First-principles data

| Compound | Symmetry | Theory | Result | lab value |
|---|---|---|---|---|
| zinc-blende HgSe | F-43m | r2SCAN+rVV10 | phonon frequency ω of the mode with the highest Raman intensity 121 cm⁻¹ | - |
| In$_2$GeTe$_4$ | I$\bar{4}$ | r2SCAN+rVV10 and r2SCAN | phonon frequency ω of the mode with the highest Raman intensity 113 cm⁻¹; percentage share of the strongest Raman line in the spectrum's area 56; scattering efficiency of the strongest Raman-active phonon 57000 ×10⁻⁹ per cm per sr; total Raman scattering efficiency 100000 ×10⁻⁹ per cm per sr; average electronic contribution to the dielectric constant 10.83 | - |
| MgZnTe$_2$ | P3m1 | r2SCAN+rVV10 and r2SCAN | phonon frequency ω of the mode with the highest Raman intensity 130 cm⁻¹; percentage share of the strongest Raman line in the spectrum's area 34; scattering efficiency of the strongest Raman-active phonon 23 ×10⁻⁹ per cm per sr; total Raman scattering efficiency 68 ×10⁻⁹ per cm per sr; average electronic contribution to the dielectric constant 6.29 | - |
| MgCN2 | R-3m | r2SCAN meta-GGA | phonon frequency ω of the mode with the highest Raman intensity 1355 cm⁻¹; percentage share of the strongest Raman line in the spectrum's area 70; scattering efficiency of the strongest Raman-active phonon 210 ×10⁻⁹ per cm per sr; total Raman scattering efficiency 300 ×10⁻⁹ per cm per sr; average electronic contribution to the dielectric constant 3.21 | - |
| WO2 | Fm-3m | r2SCAN+U | phonon frequency ω of the mode with the highest Raman intensity 625 cm⁻¹ | - |
| Ba$_2$MgB$_6$O$_{12}$ | R$\bar{3}$ | r2SCAN meta-GGA | phonon frequency ω of the mode with the highest Raman intensity 145 cm⁻¹; percentage share of the strongest Raman line in the spectrum's area 16; scattering efficiency of the strongest Raman-active phonon 18 ×10⁻⁹ per cm per sr; total Raman scattering efficiency 110 ×10⁻⁹ per cm per sr; average electronic contribution to the dielectric constant 2.83 | - |
| CaBiO3 | R3 | r2SCAN meta-GGA | phonon frequency ω of the mode with the highest Raman intensity 591 cm⁻¹; percentage share of the strongest Raman line in the spectrum's area 36; scattering efficiency of the strongest Raman-active phonon 1000 ×10⁻⁹ per cm per sr; total Raman scattering efficiency 2800 ×10⁻⁹ per cm per sr; average electronic contribution to the dielectric constant 4.71 | - |
| AgGeBO$_4$ | I$\bar{4}$ | r2SCAN meta-GGA | phonon frequency ω of the mode with the highest Raman intensity 440 cm⁻¹; percentage share of the strongest Raman line in the spectrum's area 47; scattering efficiency of the strongest Raman-active phonon 220 ×10⁻⁹ per cm per sr; total Raman scattering efficiency 470 ×10⁻⁹ per cm per sr; average electronic contribution to the dielectric constant 3.33 | - |
| NaSm$_3$GeS$_7$ | P6$_3$ | r2SCAN meta-GGA | phonon frequency ω of the mode with the highest Raman intensity 364 cm⁻¹; percentage share of the strongest Raman line in the spectrum's area 42; scattering efficiency of the strongest Raman-active phonon 1200 ×10⁻⁹ per cm per sr; total Raman scattering efficiency 3000 ×10⁻⁹ per cm per sr; average electronic contribution to the dielectric constant 6.54 | - |
| Li2O | Pnma | r2SCAN meta-GGA | phonon frequency ω of the mode with the highest Raman intensity 405 cm⁻¹; percentage share of the strongest Raman line in the spectrum's area 15; scattering efficiency of the strongest Raman-active phonon 7.2 ×10⁻⁹ per cm per sr; total Raman scattering efficiency 50 ×10⁻⁹ per cm per sr; average electronic contribution to the dielectric constant 2.87 | Li2O (Fm-3m): electronic permittivity 2.68 (infrared reflectivity) |
| RbGe$_3$NbO$_9$ | P$\bar{6}$c2 | r2SCAN meta-GGA | phonon frequency ω of the mode with the highest Raman intensity 453 cm⁻¹; percentage share of the strongest Raman line in the spectrum's area 28; scattering efficiency of the strongest Raman-active phonon 110 ×10⁻⁹ per cm per sr; total Raman scattering efficiency 400 ×10⁻⁹ per cm per sr; average electronic contribution to the dielectric constant 3.14 | - |
| RbNd$_2$CuS$_4$ | Cmcm | r2SCAN meta-GGA | phonon frequency ω of the mode with the highest Raman intensity 122 cm⁻¹; percentage share of the strongest Raman line in the spectrum's area 28; scattering efficiency of the strongest Raman-active phonon 690 ×10⁻⁹ per cm per sr; total Raman scattering efficiency 2400 ×10⁻⁹ per cm per sr; average electronic contribution to the dielectric constant 5.89 | - |